Simulation summary

Formula  Symmetry  Case  Theory  Computed band gap [eV]  experiment
Sr2AuBi  Fm-3m  start: r²SCAN  GW (G0W0@r²SCAN)  0.8  -
Ge3VS8F48  #2  -  r²SCAN+rVV10  1.0  -
Sr2Hf3O8  #12  -  B3LYP  6.2  -
KLaSiS4  #4  -  G0W0 with spin-orbit coupling  4.6  -
Hg3S2F2  #199  -  HSE06  3.2  -
orthorhombic distrontium silicide  -  -  DD-r²SCANH with spin-orbit coupling  0.9  -
ScInS3  Cmc21  -  G0W0 with spin-orbit coupling  3.3  -
ordered CdSe0.5S0.5  #122  -  DD-RSH-CAM with spin-orbit coupling  2.2  -
YWN2  #2  -  HSE06  0.4  -
Ba2ZnP2  #72  -  HSE06  1.2  -
pyrochlore gadolinium ruthenate  -  -  r²SCAN+U  1.4  -
chalcopyrite silver gallium diselenide  #122  -  HSEsol  1.4  band gap = 1.83 eV (direct)
Li3ScO3  R-3  -  HSE06  6.5  -
calcium metavanadate (CaV2O6)  #12  -  HSE06  4.1  -
Cs3Au2Br11  #14  -  HSE06  2.2  -
La2Mn2O3Se2  #139  -  HSE06  2.5  optical gap = 1.56 eV (single crystal, dark exciton)